With r2SCAN+rVV10, we obtain for V2Se (P4/nmm, No. 129) (remark: the magnetic order is undecided) a largest atomic moment of 0.79 μB, a magnetisation of 0.00 T and a size of the spin polarisation at Fermi level of 0.00 %.

Calculations on scheelite-type CaMoO4 (I4_1/a, No. 88) with HSE06 yield a calculated least direct gap of 5.07 eV, a density of 4.22 g/cm³ and an energy above competing phases of -148 meV/atom. As measured, it has a band gap of 3.87 eV (powder, optical band gap) and a density of 4.34 g/cm³ (powellite, average specific gravity of natural samples).

Calculations on CsDySb2Te5 (Pnma, No. 62) with r2SCAN+rVV10 yield a lattice thermal conductivity in its best direction at 300 K by the Boltzmann equation in r2SCAN of 1.13 W/(m K).

Calculations on Chevrel-phase SrMo6S8 with r²SCAN yield a net moment of 0.12 μB per atom.